## BaGeN2 [#61]
HSE06 hybrid DFT results
V/N: 16 Å^3/atom

## SrMg4Pd [#51]
r2SCAN meta-GGA results
V/N: 25 Å^3/atom

## M'-TbTaO4, spin polarisation off
r²SCAN+rVV10 results
V/N: 12 Å^3/atom

## HfNbGaC [#164]
r2SCAN meta-GGA results
V/N: 15 Å^3/atom

## MnNi5 [#65]
r2SCAN meta-GGA results
V/N: 11 Å^3/atom

## TiNb12Sn3 [#47]
r2SCAN meta-GGA results
V/N: 18 Å^3/atom

## Fe8Co2Si [#166]
r2SCAN meta-GGA results
V/N: 11 Å^3/atom

## Ni3Cu7 [#12]
r²SCAN+rVV10 results
V/N: 11 Å^3/atom

## PaSbO5 [#51]
r2SCAN meta-GGA results
V/N: 14 Å^3/atom

## LaThN2 [R-3m]
r2SCAN meta-GGA results
V/N: 18 Å^3/atom

## Li2CdSi [#194]
r2SCAN meta-GGA results
V/N: 18 Å^3/atom

## BiInO4 [#65]
r²SCAN+rVV10 results
V/N: 13 Å^3/atom

## beta-Li3BN2
HSE06 hybrid DFT results
V/N: 9 Å^3/atom
experimental value: Li3BN2 (P42/mnm): volume = 9.45 Å³/atom (diffraction)

## Ag2CdSnSe3S [#1]
r2SCAN meta-GGA results
V/N: 27 Å^3/atom

## Sr3Ga2O6 [#139]
r2SCAN meta-GGA results
V/N: 14 Å^3/atom

## β-LiAl
r2SCAN meta-GGA results
V/N: 16 Å^3/atom